Computed values

| crystal | symmetry | case | method | remark | result | experimental value |
|---|---|---|---|---|---|---|
| α-GeTe | R3m | under -1.6% of biaxial strain in the (0001) plane | DFT-PBEsol | - | unit cell dimension a 4.096 Å; c 10.57 Å | unstrained GeTe (rhombohedral, R3m): a = 4.17, c = 10.71 Å |
| rhombohedral perovskite potassium niobate | - | strontium atom occupying a potassium lattice site (SrK), dopant: Sr, 14.3% | DFT-PBE | - | unit cell dimension a 5.699 Å; c 6.983 Å; average distance from the impurity site to the 12 nearest atoms 2.803 Å; volumetric strain based on volume per atom -2.314 % | - |
| tetragonal Ir2ZnB2 | I4/mmm, tetragonal | gold atom occupying a zinc lattice site (AuZn), 1-in-5 replacement | DFT-PBEsol | - | unit cell dimension a 2.952 Å; c 12.90 Å; average distance from the impurity site to the 12 nearest atoms 2.780 Å; volumetric strain based on volume per atom 2.072 % | - |
| Zr2Ta5C7 | P-1 | - | DFT-PBEsol | - | unit cell dimension a 3.182 Å; length of lattice vector b 5.510 Å; c 9.537 Å | - |
| hexagonal TiMoTe4 | P-6m2, hexagonal | antimony atom occupying a tellurium lattice site (SbTe) (next to 3 Mo), dopant: Sb, 6.25% | rev-vdW-DF2 | - | unit cell dimension a 3.650 Å; c 13.61 Å; average distance from the impurity site to the 3 nearest atoms 2.764 Å; volumetric strain based on volume per atom -0.587 % | - |
| trigonal GeSi2C2Sn | P3m1, trigonal | nitrogen atom occupying a carbon lattice site (NC) (site 4 of 4), 1-in-12 replacement | DFT (r2SCAN) | - | unit cell dimension a 3.506 Å; c 17.58 Å; average distance from the dopant site to its nearest neighbor 1.814 Å; volumetric strain based on volume per atom 0.113 % | - |
| Ga5P4As | Cm | - | DFT (LDA) | - | unit cell dimension a 6.660 Å; length of lattice vector b 3.845 Å; c 15.86 Å | - |
| rock salt rubidium hydride | Fm-3m, cubic | - | DFT (r2SCAN) | - | unit cell dimension a 6.003 Å | a = 6.04 Å (NaCl type (B1)) |
| In2AsBr3 | P4/mmm | - | DFT-PBEsol | - | unit cell dimension a 5.643 Å; c 5.463 Å; volumetric mass density 5.195 g/cm^3; ⟨d_NN⟩ 2.761 Å; average distance between In and its 6 nearest neighbours 2.792 Å | - |
| trigonal Hg3SeTe2 | P3m1, trigonal | - | DFT-PBEsol | - | unit cell dimension a 4.528 Å; c 11.08 Å; volumetric mass density 7.901 g/cm^3; ⟨d_NN⟩ 2.740 Å; shortest interatomic distance 2.653 Å | - |
| tetragonal CoNiAl2 | P4/mmm, tetragonal | - | DFT-PBE | - | unit cell dimension a 2.894 Å; c 5.688 Å; volumetric mass density 5.983 g/cm^3; ⟨d_NN⟩ 2.485 Å; shortest interatomic distance 2.477 Å | - |
| Cu3N | Pm-3m | - | DFT-PBEsol | - | unit cell dimension a 3.765 Å | a = 3.807 Å (ReO3 type) |
| rhombohedral nickel monoaluminide | R-3m, rhombohedral | palladium atom occupying a nickel lattice site (PdNi), +1.6% biaxial strain in the (0001) plane (cubic {111}), 1 in 16 substituted | DFT-PBE | - | unit cell dimension a 2.775 Å; c 11.69 Å; average distance from the impurity site to the 12 nearest atoms 2.695 Å; volumetric strain based on volume per atom 0.560 % | - |
| orthorhombic GeSiO4 | Pmmm, orthorhombic | - | DFT-PBEsol | - | unit cell dimension a 2.785 Å; length of lattice vector b 6.097 Å; c 6.111 Å; volumetric mass density 5.272 g/cm^3; ⟨d_NN⟩ 1.817 Å; average distance between Ge and its 6 nearest neighbours 1.864 Å | - |
| rock salt yttrium nitride | - | - | DFT-PBEsol | - | unit cell dimension a 4.856 Å; volumetric mass density 5.968 g/cm^3; ⟨d_NN⟩ 2.428 Å; average distance between Y and its 6 nearest neighbours 2.428 Å | a = 4.877 Å (NaCl type, 296 K), density 5.9 g/cm³ (cubic, theoretical density) |
| Mg3Zn5O8 | Imm2 | Bi substituting for Mg (site 2 of 3), 1 in 6 | DFT-PBE | - | unit cell dimension a 6.672 Å; length of lattice vector b 7.945 Å; c 8.079 Å; average distance from the impurity site to the 4 nearest atoms 2.264 Å; volumetric strain based on volume per atom 4.019 % | - |
| rock salt titanium nitride | - | sulfur atom occupying a nitrogen lattice site (SN), 1-in-16 replacement | DFT-PBE | - | unit cell dimension a 4.303 Å; average distance from the impurity site to the 6 nearest atoms 2.342 Å; volumetric strain based on volume per atom 3.828 % | - |
| trigonal HfMoN2 | P3, trigonal | - | DFT (r2SCAN) | - | unit cell dimension a 5.233 Å; c 5.820 Å | - |
| ZrSeTe | - | sheet | DFT-PBEsol | - | unit cell dimension a 3.812 Å; thickness between the outermost atoms 3.381 Å | - |
| orthorhombic TiCuAl4 | Cmmm, orthorhombic | - | DFT-PBEsol | - | unit cell dimension a 9.022 Å; length of lattice vector b 11.04 Å; c 4.317 Å | - |
| rhombohedral Si2GeSn | R3m, rhombohedral | - | DFT-PBE | - | unit cell dimension a 4.130 Å; c 20.28 Å | - |
| P-gold(I) bromide | - | - | rev-vdW-DF2 | - | unit cell dimension a 4.177 Å | a = 4.296, c = 12.146 Å (diffraction) |
| orthorhombic TiTa2NbAl12 | Pmmm, orthorhombic | zirconium atom occupying a tantalum lattice site (ZrTa), 1-in-4 replacement | DFT (r2SCAN) | - | unit cell dimension a 3.841 Å; length of lattice vector b 7.676 Å; c 8.604 Å; average distance from the impurity site to the 12 nearest atoms 2.855 Å; volumetric strain based on volume per atom 1.325 % | - |
| trigonal GaAl2As2P | P3m1, trigonal | - | DFT (r2SCAN) | - | unit cell dimension a 3.966 Å; c 9.706 Å; volumetric mass density 3.825 g/cm^3; ⟨d_NN⟩ 2.413 Å; shortest interatomic distance 2.378 Å | - |
| cubic MnAu | Pm-3m, cubic | copper atom occupying a manganese lattice site (CuMn), 1-in-16 replacement | DFT-PBEsol | not the ground state | unit cell dimension a 3.148 Å; average distance from the impurity site to the 8 nearest atoms 2.726 Å; volumetric strain based on volume per atom -0.679 % | - |
| NiAg | - | thin film exposing the (110) face, ca. 8 Å thick | DFT-PBEsol | - | unit cell dimension a 2.996 Å; length of lattice vector b 4.237 Å; ⟨d_NN⟩ 2.562 Å; thickness between the outermost atoms 6.972 Å | - |
| monoclinic zirconia | P21/c, monoclinic | tantalum atom occupying a zirconium lattice site (TaZr), dopant: Ta, 25% | DFT-PBE | - | unit cell dimension a 5.151 Å; length of lattice vector b 5.192 Å; c 5.365 Å; average distance from the impurity site to the 7 nearest atoms 2.106 Å; volumetric strain based on volume per atom -2.275 % | - |
| hexagonal HfNi3 | P63/mmc, hexagonal | - | DFT-PBE | - | unit cell dimension a 5.274 Å; c 4.294 Å | - |
| AgI | I-4m2 | Te substituting for I, under +3% of biaxial strain in the (001) plane, 1 in 16 | DFT-PBE | - | unit cell dimension a 4.827 Å; c 6.260 Å; average distance from the impurity site to the 4 nearest atoms 2.714 Å; volumetric strain based on volume per atom -0.847 % | - |
| Cd3HgSTe3 | P3m1 | P substituting for Te (next to 4 Cd), 16.7% P | DFT-PBEsol | - | unit cell dimension a 4.396 Å; c 14.58 Å; average distance from the impurity site to the 4 nearest atoms 2.559 Å; volumetric strain based on volume per atom -4.267 % | - |
| tetragonal ZrTiN2 | P4/mmm, tetragonal | manganese atom occupying a titanium lattice site (MnTi), 1-in-8 replacement | DFT-PBEsol | - | unit cell dimension a 3.125 Å; c 4.402 Å; average distance from the impurity site to the 6 nearest atoms 2.261 Å; volumetric strain based on volume per atom 0.375 % | - |
| AgMg3 | - | thin film exposing the (0001) face, ca. 12 Å thick | DFT-PBEsol | - | unit cell dimension a 6.115 Å; ⟨d_NN⟩ 2.943 Å; thickness between the outermost atoms 9.974 Å | - |